Simulation summary

With HSE06+D3(BJ), we obtain for a (112̄0)-oriented surface of hexagonal BaAgAs in P6₃/mmc (6.8 Å film) a computed smallest direct gap of 0.516 eV.
Calculations on a neutral vacant Zn site (VZn) in ZnAl₂O₄ spinel (28-atom cell, from the pure elements) with LAK (remark: doubtful: it includes the strain energy of another functional's geometry) yield a defect formation energy of 7.07 eV.
Calculations on a (111)-oriented surface of cubic YSn₃ in Pm3̄m (5.3 Å film) with r²SCAN+rVV10 yield a work function of 3.94 eV.
With PBE0, we obtain for monoclinic Hg₂TiSe₄ in C2 a computed band gap of 2.03 eV.
Calculations on a (001)-oriented surface of monoclinic TaW₂Mo in C2/c (4.5 Å film) with r²SCAN+rVV10 yield a density of states within about 0.2 eV of the Fermi level of 1.102 states/eV per atom.
With r²SCAN, we obtain for a (001)-oriented surface of β-TaNO in P2₁/c (10.3 Å film) (remark: doubtful: it includes the strain energy of another functional's geometry) a surface energy of 1.85 J/m².
Calculations on triclinic IrRh₂Co₃ in P1 with r²SCAN yield a net moment of 1.38 μB per atom.
With PBE+D3(BJ), we obtain for a 2D form of monoclinic MoSSe in C2/m (2 layers) a cleavage energy of 0.56 J/m².
Calculations on a (112̄0)-oriented surface of trigonal MgZnO₂ in P3m1 (8.2 Å film) with PBE0@PBE yield an ionization potential of 7.61 eV.
With r²SCAN, we obtain for a (110)-oriented surface of cubic CoPtAgAl in F4̄3m (8.6 Å film) (remark: doubtful) a density of states within about 0.2 eV of the Fermi level of 0.436 states/eV per atom and a largest spin moment on one atom of 1.858 μB.
With WC, we obtain for alpha-quartz SiO2 in P3221 (remark: doubtful) a hole mass (harmonic mean over directions) of 3.196 m_e.
With PET-OMat-S (machine-learned potential), we obtain for tetragonal GeSe₂ in I4̄2d an energy of formation of -0.26 eV per atom. Experiment gives GeSe2 (phase not stated) a formation enthalpy of -90 kJ/mol (298 K).
With GGA-PBEsol, we obtain for HfZrRu2Sb2 in R3m a volume of 20.4 Å³ per atom.
With LDA, we obtain for a Ga-on-Cd substitution (GaCd) in rhombohedral CdZnSe₂ in R3m (1 in 7) (remark: doubtful: it includes the strain energy of another functional's geometry) a substitution energy of 0.72 eV.
With GGA-PBE, we obtain for trigonal Al₄PAs₂Sb in P3m1 an elastic constant C13 of 30.72 GPa, an elastic constant C33 of 136.9 GPa, an elastic constant C44 of 29.48 GPa, a Poisson's ratio (Hill average) of 0.262, a Vickers hardness (empirical estimate) of 5.499 GPa and a longitudinal speed of sound in a polycrystal of 5.681 km/s.
With GGA-PBE, we obtain for trigonal Al₃InN₄ in P3m1 (remark: doubtful: the cell and its end members may not have kept one structure) an energy of mixing from AlN and InN in the P63mc structure of 95.74 meV/atom.
With GGA-PBEsol, we obtain for a (110)-oriented surface of tetragonal TaVC₂ in P4/mmm (6.5 Å film) a work function of 3.82 eV.
With PET-OMat-S (machine-learned potential), we obtain for orthorhombic InGaNAs in Pmm2 a volume of 19.5 Å³ per atom.
With GGA-PBEsol, we obtain for the (110) surface of RhO2 in P42/mnm (12.7 Å film) a work function of 6.54 eV.
With MACE-MPA-0 (machine-learned potential), we obtain for a 2D form of NbWTe₃S an energy of mixing from NbWS4 and NbWTe4 as such sheets of 25.28 meV/atom.
Calculations on a (001)-oriented surface of paratellurite (TeO₂) (9.3 Å film) with HSE yield a computed smallest direct gap of 3.924 eV. Measurements on bulk TeO2 (alpha-TeO2 (paratellurite), P41212) find a smallest direct gap of 3.79 eV (powder, diffuse reflectance spectroscopy).
With GGA-PBEsol, we obtain for Si substituting for Al in B2 RuAl in Pm-3m (1 in 16) a substitution energy of -0.63 eV.
Calculations on monoclinic CaCd₂C₃N₆ in C2/m with MACE-MPA-0 (machine-learned potential) yield a shear modulus (Hill average) of 23.86 GPa, a Young's modulus (Hill average) of 65.16 GPa, a highest zone-centre vibration of the computed cell of 2052 cm⁻¹, an energy of mixing from CaCN2 and CdCN2 in the R-3m structure of -4.846 meV/atom, a Poisson's ratio (Hill average) of 0.365 and a longitudinal speed of sound in a polycrystal of 5.471 km/s.
With GGA-PBE, we obtain for tetragonal YNi₂B₂C in I4/mmm a lattice constant a of 3.545 Å, a lattice constant c of 10.40 Å, a density of 6.095 g/cm³, a mean distance to the nearest neighbour of 1.861 Å and a shortest distance between two atoms of 1.492 Å. In the lab, it shows a = 3.527, c = 10.553 Å (100 K).